Simulation summary

At the r2SCAN level, B2FeMn2 in P4/mbm, #127 (remark: doubtful) shows a B_0 of 224 GPa.
According to PBEsol, C2NSi3W6 in P2, #3 has a B_0 of 270 GPa.
At the PET-OMat-S+D3(BJ) (machine-learned potential) level, HfS2Br2 in C2/m shows a B_0 of 23 GPa.
At the Stillinger-Weber (force field) level, Cd4SeSTe2 in I-4 shows a B_0 of 49 GPa.
According to PBEsol, Cu4PtTi in F-43m, #216 has a B_0 of 193 GPa.
At the PBEsol level, Nb2Ta in I4/mmm, #139 shows a B_0 of 191 GPa.
At the r2SCAN level, Ag2GaSiSr in I4mm, #107 shows a B_0 of 70 GPa.
At the PBEsol level, molybdenum monoboride in Pnma, #62 shows a B_0 of 327 GPa. Experiment gives MoB (I41/amd) a bulk modulus of 311 GPa (powder, angle-dispersive X-ray diffraction in a diamond anvil cell).
According to PET-OMat-S (machine-learned potential), Pb6SSe3Te2 in C2/m, #12 has a B_0 of 41 GPa.
At the PET-MAD-S 1.6 (machine-learned potential) level, Bi3Nb12Sb in Fm-3, #202 shows a B_0 of 143 GPa.
According to PET-OMat-S (machine-learned potential), Ti3CuZn2 in P4/mmm (remark: doubtful: the cell is unstable against strain in DFT) has a B_0 of 109 GPa.
At the MACE-MPA-0 (machine-learned potential) level, LuCuIn in P-62m (remark: doubtful: the cell is unstable against strain in DFT) shows a B_0 of 80 GPa.
According to MACE-MPA-0 (machine-learned potential), Mo2TaW3 in P4/mmm, #123 has a B_0 of 335 GPa.
According to PET-OMat-S (machine-learned potential), Al3Ga5P2Sb6 in Pm, #6 has a B_0 of 51 GPa.
At the PBEsol level, MnCo2Ge in I4/mmm shows a B_0 of 226 GPa.
At the PET-OMAD-S (machine-learned potential) level, Mo9Nb2Ta in Immm, #71 shows a B_0 of 237 GPa.